Calculated properties

- Mg1 Pd1 Sr1 (space group P-6m2, no. 187), on the lattice of SrPdIn: r²SCAN+SOC calculated energy gap 0.00 eV
- Al1 Ga2 N3 (space group Imm2, no. 44), +2% biaxial strain in the (001) plane, other dimensions held: mBEEF calculated energy gap 2.70 eV [lab value: Al1 Ga2 N3 (alloy, P63mc): band gap 4.09 eV (film, photoluminescence peak)]
- ScZrSiGeAs2 (space group Pmm2): HSE06 calculated energy gap 0.00 eV
- Ca4 Po3 Te1 (space group Pm-3m, no. 221), +2.4% biaxial strain in the (001) plane: HSE06 calculated energy gap 2.25 eV